Computed values

When InMgNi2 (No. 123) is calculated with SOGGA, the formation energy is -0.2 eV per atom. We ran r²SCAN on lutetium(III) oxide (No. 62) and found that its formation energy is -3.8 eV per atom. As measured, Lu2O3 (Ia-3) has a formation enthalpy of -1878 kJ/mol (powder, 298 K, combustion calorimetry). When MgGe2S2Se (Immm) is calculated with PBEsol, the formation energy is -0.6 eV per atom. We ran LDA on K3LuNb2O8 (No. 164) (remark: doubtful: it includes the strain energy of another functional's geometry) and found that its formation energy is -2.9 eV per atom. We ran PBEsol on B4InN5 (No. 119) and found that its formation energy is -0.7 eV per atom. We ran PET-OMat-S (machine-learned potential) on BaRhCoAs2 (I-4m2) and found that its formation energy is -0.7 eV per atom. When ordered In1.5Ga1.5NPAs (No. 1) is calculated with LDA (remark: doubtful: it includes the strain energy of another functional's geometry), the formation energy is -0.2 eV per atom. When CuSiZn (No. 216) is calculated with LDA, the formation energy is 0.1 eV per atom. When N6Nb2Ta3Ti (No. 155) is calculated with r2SCAN+SOC, the formation energy is -1.4 eV per atom. We ran r²SCAN on CdMg4Rh (No. 123) and found that its formation energy is -0.2 eV per atom. We ran r²SCAN on C2Ga2Mo3Zr (No. 156) and found that its formation energy is -0.3 eV per atom. When BeZnSi2P4 (I-4) is calculated with HSE06, the formation energy is -0.4 eV per atom.